C4 Si3 Sn1 (P4̄3m, no. 215), Sn-site Al (AlSn), 1 out of 4 by LDA (remark: doubtful: it includes the strain energy of another functional's geometry) -> substitution energy E_sub -1.05 eV
Ge2 Si1 (P3m1, no. 156), Si-site Ga (GaSi) (site 1 of 2), +4.5% equibiaxial strain in (0001) ∥ cubic {111}, replacing 1 in every 8 by rSCAN (remark: doubtful: it includes the strain energy of another functional's geometry) -> substitution energy E_sub 0.10 eV
WS3 (P4/ncc), neutral S-on-W antisite, 32-atom cell, W-rich by PBE -> formation energy 3.93 eV
Li2AgAl (F-43m), (110) surface, 11.0 Å film by rSCAN -> near-Fermi-level density of states (DOS, window half-width ≈ 0.2 eV) 0.363 states/eV per atom
Li2 Mg1 Mn3 O8 (R3̄m, no. 166) by HSE03 -> magnetization M 0.64 μB/atom [experiment: Li2 Mg1 Mn3 O8 (P4332): net moment 0.643 μB/atom (roughly, at 1.8 K, by magnetisation measurements, on a polycrystal)]
Al3 As6 Ga2 In1 (Cm, no. 8), (010)-oriented surface, 6.1 Å thick film by PBEsol -> mean nearest-neighbour distance 2.468 Å, distance between the top and bottom atomic planes of the slab 4.798 Å, shortest nearest-neighbor distance 2.444 Å
Al1 Ta1 Te4 (P2/m, no. 10), two-dimensional crystal, number of layers: 1 by PBE+D3(BJ) -> calculated bandgap 0.00 eV
Au (Fm-3m), (110) surface, 13.0 Å film by PBEsol+D3(BJ) -> work function φ 5.01 eV [experiment: work function 5.37 eV (fcc, (110) face)]
Ag1 Cu3 Pt2 (Amm2, no. 38) by PET-OMAD-S (machine-learned potential) -> enthalpy of formation -0.04 eV atom⁻¹
Mg1 O2 Zn1 (R3m, no. 160), neutral Zn vacancy (VZn), supercell of 28 atoms by LAK -> calculated maximum bandgap in the neighbourhood of the Fermi energy 2.604 eV, calculated E_LUMO − E_HOMO 0.000 eV [experiment: Mg1 O2 Zn1 (alloy, P63mc): band gap 4.5 eV (film)]
3C-GaP by GFN1-xTB (tight binding) -> longitudinal sound velocity vl (polycrystalline) 5.660 km/s, shear sound speed (polycrystalline) 3.163 km/s, elastic Debye temperature θD 371.0 K [experiment: longitudinal speed of sound 6.32 km/s (298 K), transverse speed of sound 3.75 km/s, Debye temperature 446 K (sphalerite)]
ferroelectric orthorhombic ZrO₂, (100)-oriented surface, 10.5 Å thick film by PBEsol -> conduction band minimum below the vacuum level 3.82 eV [experiment: ZrO2 (phase not stated): electron affinity 2.5 eV]
OsPt4 (R-3m), (10-11) surface, 9.5 Å film by LDA -> work function φ 5.79 eV
Bi2 Sn1 Zn1 (R3m, no. 160), (112̄0)-oriented surface, 6.9 Å thick film by r2SCAN -> work function φ 4.60 eV
Ir1 Re3 (I4/mmm, no. 139), (100)-oriented surface, 3.9 Å thick film by r²SCAN+rVV10 -> calculated bandgap 0.00 eV
Al3 Co1 Ni2 (Cmmm, no. 65), (100)-oriented surface, 6.1 Å thick film by PET-OMat-S (machine-learned potential) -> surface energy σ 1.63 J/m²
Se2 Zr1, two-dimensional crystal by PBEsol -> ionization potential 5.53 eV
Nb1 P1 (I4₁md, no. 109), (110)-oriented surface, 3.5 Å thick film by HSE06 -> work function φ 4.27 eV
Cu2 I1 N2 Sc1 (P6̄m2, no. 187), (112̄0)-oriented surface, 6.5 Å thick film by r2SCAN -> surface energy σ 0.47 J/m²
Hf1 Si4 Zr1 (Amm2, no. 38), (010)-oriented surface, 3.7 Å thick film by PBE -> work function φ 4.54 eV
orthorhombic NiGe (Pnma), (001) surface, 11.5 Å film by r2SCAN -> calculated bandgap 0.00 eV
Hf3 N4 Zr1 (Imm2, no. 44), (100)-oriented surface, 7.8 Å thick film by PBE (remark: doubtful: it includes the strain energy of another functional's geometry) -> surface energy σ 2.75 J/m²
Ag3 Pd1 (P6̄m2, no. 187), (112̄0)-oriented surface, 4.2 Å thick film by PET-MAD-S 1.6 (machine-learned potential) -> surface energy σ 1.26 J/m²
Ge1 Sb2 Te4 (R3m, no. 160), two-dimensional crystal, number of layers: 1 by rev-vdW-DF2 -> cleaving energy 0.41 J/m²